PET-OMat-S (machine-learned potential) gives EuGeLi2S4 (space group I-42m, no. 121) (-0.75% biaxial strain in the (100) plane) a volume per atom of 20.6 A^3/atom. As measured, Sb2O3 (Fd-3m) at ambient pressure has a volume of 17.34 Å³/atom (diffraction). PET-OMat-S (machine-learned potential) predicts that antimony trioxide (space group P63mc, no. 186) (at 12 GPa) has a volume per atom of 12.8 A^3/atom.